Calculated properties

## Sr3SmV2O9 (P63/mmc, hexagonal)
PBE+U results
average volume per atom: 14.3 A^3/atom

## InGeSbTe4 (I-4m2, tetragonal)
DFT-LDA results
average volume per atom: 29.5 A^3/atom

## Na6BiAs (P4/mmm)
DFT (PBE) results
average volume per atom: 25.8 A^3/atom

## PbZnBiI (P-6m2)
DFT-LDA results
average volume per atom: 31.4 A^3/atom

## Ir2Si (P63/mmc, hexagonal)
DFT (r2SCAN) results
average volume per atom: 13.7 A^3/atom

## Ge2STe (Cm)
DFT (PBEsol) results
average volume per atom: 22.8 A^3/atom

## FePdNi6 (P4/mmm, tetragonal), biaxial ε∥ = +4.5%, (001) plane
PET-OMat-S (machine-learned potential) results
average volume per atom: 11.9 A^3/atom

## SrO (P4/nmm)
r2SCAN+rVV10 results
average volume per atom: 16.2 A^3/atom
lab value: SrO (Fm-3m): volume 14.99 Å³/atom (diffraction)

## ZrMoN2 (P3m1, trigonal)
DFT (r2SCAN) results
average volume per atom: 11.1 A^3/atom

## Ga3AlO6 (R3), -1% biaxial strain in the (0001) plane
DFT (PBE) results
average volume per atom: 9.6 A^3/atom

## InB2N3 (P63/mcm, hexagonal)
DFT-LDA results
average volume per atom: 11.9 A^3/atom

## In5P3As2 (R3m, rhombohedral), biaxial ε∥ = +1.2%, (0001) plane
GFN1-xTB (tight binding) results
average volume per atom: 27.5 A^3/atom

## In2Bi (P6/mmm, hexagonal)
PET-OMat-S (machine-learned potential) results
average volume per atom: 30.3 A^3/atom

## PtSi (Pm-3m, cubic)
DFT (PBE) results
average volume per atom: 14.5 A^3/atom
lab value: PtSi (Pnma): volume 14.79 Å³/atom (diffraction)

## LiBiZr2O6 (C2/m)
MACE-MPA-0 (machine-learned potential) results
average volume per atom: 15.2 A^3/atom

## TaWCN (Pmm2, orthorhombic), biaxial ε∥ = -2%, (001) plane
DFT (PBEsol) results
average volume per atom: 10.2 A^3/atom

## FeB-type HfSi, uniaxial [100] strain of +1%
DFT (PBE) results
average volume per atom: 17.2 A^3/atom
lab value: unstrained HfSi (Pnma): volume 16.97 Å³/atom (diffraction)

## TaCo3 (R-3m, rhombohedral), uniaxial [0001] strain of +1.5%
DFT (PBEsol) results
average volume per atom: 11.6 A^3/atom
lab value: unstrained TaCo3 (R-3m): volume 12.21 Å³/atom (diffraction)

## CoPt2NiSi4 (Pm, monoclinic)
SevenNet-l3i5 (machine-learned potential) results
average volume per atom: 13.6 A^3/atom

## Y2Sc4GaN7 (I4mm, tetragonal)
DFT (PBEsol) results
average volume per atom: 12.0 A^3/atom

## ScAlIn2N4 (P2/m)
DFT (PBE) results
average volume per atom: 11.5 A^3/atom

## In3PAs2 (P3m1, trigonal)
AM05 results
average volume per atom: 27.4 A^3/atom

## Cu2InGaO4 (P-3m1, trigonal)
DFT (PBE) results
average volume per atom: 12.9 A^3/atom

## 1T-NiTe2, biaxial ε∥ = +1.5%, (10-10) plane
PBE+D3(BJ) results
average volume per atom: 22.2 A^3/atom
lab value: unstrained NiTe2 (P-3m1): volume 22.94 Å³/atom (diffraction)